Simulation summary

crystal  symmetry  case  theory  remark  result  observed
Hf2ZrO6  P-3m1, #164  -  GW (G0W0@PBE)  -  calculated smallest direct gap 5.142 eV  -
K2CuGaBr6  Fm-3m, #225  at 3 GPa  revPBE  -  volume 28 Å³ per atom  -
h-BN  P63/mmc  -2% uniaxial strain along [11-20]  LDA  -  mean electron effective mass 0.52 electron masses  -
hcp Cu  P6_3/mmc, #194  +2% uniaxial strain along [11-20]  MACE-MPA-0 (machine-learned potential)  -  volume 12 Å³ per atom  unstrained Cu (Fm-3m): volume 11.81 Å³/atom (diffraction)
NiAg3  P4/mmm, #123  -  r2SCAN  doubtful  density of states within about 0.2 eV of the Fermi level 0.516 states/eV per atom  -
TiTaO4  Cmmm  -  PBE  -  formation energy -2.8 eV per atom  -
KNa2AuO2  Imm2, #44  -  PBE  -  formation energy -0.8 eV per atom  -
Ba2CaWO6  I4/m, #87  -1.5% biaxial strain in the (110) plane  vdW-DF  -  energy relative to the unstrained cell 5.240 meV/atom; mean in-plane stress, positive in tension -3.691 GPa  -
ordered Mo0.5W0.5Co2  F-43m, #216  -  EAM (force field)  without LO-TO splitting  highest zone-center phonon frequency 431 cm⁻¹  -
PtPdNi2Ge4  Pm  -2% uniaxial strain along [001]  vdW-DF-C09  -  density of states within about 0.2 eV of the Fermi level 0.292 states/eV per atom  -
CdZn5O6  Cm, #8  -3% biaxial strain in the (010) plane  CHGNet 0.3.0+D3(BJ) (machine-learned potential)  -  energy relative to the unstrained cell 8.973 meV/atom; mean in-plane stress, positive in tension -3.596 GPa  -
ordered PbSe0.5Te0.5  Pmc2_1, #26  -  MACE-MPA-0 (machine-learned potential)  -  volume 34 Å³ per atom  -
ordered Hf0.5Zr0.5SnO4  P2, #3  -  LDA  -  mean electron effective mass 0.40 electron masses  -
SnTiO2Se  Pmm2, #25  -  LDA  doubtful  volume 16 Å³ per atom  -
TiWN2  P-6, #174  -  SevenNet-l3i5 (machine-learned potential)  -  volume 11 Å³ per atom  -
Li3W4O12  Im-3m, #229  -  LDA  -  density of states within about 0.4 eV of the Fermi level 0.167 states/eV per atom  -